{"formula": "BiCu6SbSe8", "sg": "Amm2", "case": "biaxially strained by +2.4% in the (001) plane", "xc": "PET-MAD-S 1.6 (machine-learned potential)", "V/N [Å³/atom]": 23.4}
{"formula": "C8H12N4", "sg": "P-1", "case": "uniaxial [001] strain of +2.4%, laterally clamped", "xc": "vdW-DF-cx", "remark": "doubtful", "average electron effective mass [m_0]": 5.46}
{"formula": "Hg4SeSnTe4", "sg": "Cm", "xc": "HSE", "V/N [Å³/atom]": 35.4}
{"formula": "AlAsIn2O6", "sg": "R3", "xc": "AM05", "calculated minimum vertical band gap [eV]": 2.628}
{"formula": "HfZn", "sg": "P4/nmm", "xc": "SevenNet-l3i5 (machine-learned potential)", "remark": "doubtful: it relaxed to a cell whose proportions differ from the given one's by over 8%", "V/N [Å³/atom]": 18.5}
{"formula": "C2H6Hg", "sg": "P21/c", "xc": "r²SCAN+D3(BJ)", "V/N [Å³/atom]": 10.5}
{"formula": "ordered Zn0.5Mg0.5Se", "sg": "Pmc21", "xc": "HSE", "lattice parameter a [Å]": 4.114, "lattice parameter b [Å]": 7.151, "lattice parameter c [Å]": 6.719, "mass density [g cm⁻³]": 4.161, "mean nearest-neighbour (NN) spacing [Å]": 2.494}
{"formula": "HfLa2O6Sr", "sg": "R-3", "xc": "SevenNet-l3i5 (machine-learned potential)", "ΔEf [eV/atom]": -3.34}
{"formula": "In4GaP4Bi", "sg": "R3m", "case": "-2% biaxial strain in the (0001) plane", "xc": "r²SCAN", "density of states N(E) averaged over approximately EF ± 0.2 eV [states/eV per atom]": 0.145, "energy difference ΔE with respect to the unstrained lattice [meV/atom]": 7.934, "average in-plane stress (tensile positive) [GPa]": -2.292}
{"formula": "InO8P2Ta", "sg": "C2/m", "xc": "GGA-PBEsol", "calculated minimum vertical band gap [eV]": 2.571}
{"formula": "Mg2ZnAl", "sg": "P1", "xc": "r²SCAN", "V/N [Å³/atom]": 18.5}
{"formula": "Ba2Bi2Mg", "sg": "Cmc21", "xc": "r²SCAN", "lattice parameter a [Å]": 5.006, "lattice parameter b [Å]": 18.73, "lattice parameter c [Å]": 8.635, "mass density [g cm⁻³]": 5.881, "mean nearest-neighbour (NN) spacing [Å]": 3.197, "shortest Mg–neighbor distance in the first coordination shell [Å]": 2.959}
{"formula": "Co3MnNi2Pt2", "sg": "P-4m2", "xc": "LDA", "V/N [Å³/atom]": 11.5}
{"formula": "Hf2MoS2SnTe6", "sg": "P2/m", "xc": "PBEsol+DMFT", "calculated bandgap [eV]": 0.00}
{"formula": "NiPt2Si3Ti3", "sg": "P3m1", "xc": "SCAN", "hole effective mass (harmonic mean over directions) [m_0]": 2.441}
{"formula": "BrO2U", "sg": "Cmcm", "case": "+0.8% strain applied along the [100] axis", "xc": "B3PW91", "magnetization M [Bohr magnetons per atom]": 0.25}
{"formula": "Mn2Ni2PdPt", "sg": "P4/mmm", "case": "pressure: 4 GPa", "xc": "r²SCAN", "magnetization M [Bohr magnetons per atom]": 1.66}
{"formula": "Al3NiS6", "sg": "R-3", "xc": "r²SCAN", "density of states N(E) averaged over approximately EF ± 0.2 eV [states/eV per atom]": 0.316, "spin polarisation in the vicinity of the Fermi level [%]": 88.73, "largest single-site spin moment (m_max) [μ_B]": 0.995}
{"formula": "CN6O", "sg": "Pnma", "case": "(001) in-plane biaxial strain of +2.25%, no out-of-plane cell relaxation", "xc": "r²SCAN0", "calculated bandgap [eV]": 5.88}
{"formula": "BiFPbSe2", "sg": "P4/nmm", "xc": "HSE", "V/N [Å³/atom]": 25.2}
{"formula": "Mg6Te5Se", "sg": "C2/m", "case": "-2.4% uniaxial strain along [010]", "xc": "WC", "V/N [Å³/atom]": 25.0}
{"formula": "Ga3In3S2Te4", "sg": "Cm", "xc": "r²SCAN+D3(BJ)", "V/N [Å³/atom]": 30.8}
{"formula": "Ni12AlSb3", "sg": "P4/mmm", "xc": "MS-PBEl", "density of states N(E) averaged over approximately EF ± 0.4 eV [states/eV per atom]": 0.706}
{"formula": "TaVSi6C8", "sg": "Pm", "xc": "r²SCAN", "V/N [Å³/atom]": 11.0}
{"formula": "Mg3MnO4", "sg": "Cmmm", "xc": "GGA-PBEsol", "remark": "not the ground state", "V/N [Å³/atom]": 9.7}
{"formula": "rhombohedral LaAlO3", "sg": "R-3c", "case": "+1.5% shear strain between [0001] and [11-20]", "xc": "HSE12s", "optical absorption threshold at 10 per micron [eV]": 6.455, "R(589 nm) [%]": 11.37, "589 nm refractive index": 2.017, "extinction coefficient at 589 nm": 0.000, "193 nm refractive index": 2.688, "extinction coefficient at 193 nm": 0.117, "experimental value": "unstrained LaAlO3 (R-3c): refractive index = 2 (at 1240 nm, spectroscopic ellipsometry)"}
{"formula": "CuPt3Sn6", "sg": "R-3m", "xc": "SCAN+rVV10", "remark": "doubtful: it includes the strain energy of another functional's geometry", "ΔEf [eV/atom]": -0.47}
{"formula": "aluminum tetraoxycarbide", "sg": "Cmc21", "case": "strained +4.5% in shear between [010] and [100]", "xc": "GW (G₀W₀@r²SCAN)", "calculated bandgap [eV]": 6.03}
{"formula": "AgO6Sr2W", "sg": "C2/m", "case": "+3.6% strain applied along the [001] axis", "xc": "r²SCAN", "density of states N(E) averaged over approximately EF ± 0.2 eV [states/eV per atom]": 0.308, "energy difference ΔE with respect to the unstrained lattice [meV/atom]": 6.776, "uniaxial stress (+ tensile, − compressive) [GPa]": 4.578}
{"formula": "NaSe3SrY", "sg": "Cmcm", "xc": "r²SCAN", "average electron effective mass [m_0]": 0.53}
{"formula": "Cr3Ru", "sg": "Pm-3n", "case": "using the Cr3Co cell parameters", "xc": "PBEsol+SOC", "density of states N(E) averaged over approximately EF ± 0.2 eV [states/eV per atom]": 1.282, "largest single-site spin moment (m_max) [μ_B]": 0.000}
{"formula": "C16H14IN3S2", "sg": "P1", "case": "pressure: 6 GPa", "xc": "r²SCAN+D3(BJ)-ATM", "average electron effective mass [m_0]": 2.14}